Calculated properties

Task: estimate the RPBE result for Ag2NiSn (Pmm2).
Answer: mean atomic volume 18 Å^3/atom

Q: What does r2SCAN give for In6AsSb5 (No. 156) (+3% (0001) biaxial strain)?
A: The mean atomic volume is 36 Å^3/atom.

Task: estimate the GFN1-xTB (tight binding) result for SnSi9 (I-4m2).
Answer: mean atomic volume 23 Å^3/atom

Task: estimate the PBEsol result for TaVO5 (No. 10) (at p = 10 GPa).
Answer: mean atomic volume 11 Å^3/atom
In experiments on TaVO5 (Pnma) at ambient pressure, the volume is 16.19 Å³/atom (diffraction).

Task: estimate the PET-OMat-S (machine-learned potential) result for PbGe3 (No. 186).
Answer: mean atomic volume 29 Å^3/atom

Task: estimate the r2SCAN+D3(BJ) result for GaAlO3 (R3m).
Answer: mean atomic volume 10 Å^3/atom

Q: What does PBE+U give for K3CrV2O8 (No. 164)?
A: The mean atomic volume is 15 Å^3/atom.

Q: What does PBE give for C5Si3 (No. 156) (at p = 2 GPa)?
A: The mean atomic volume is 9 Å^3/atom.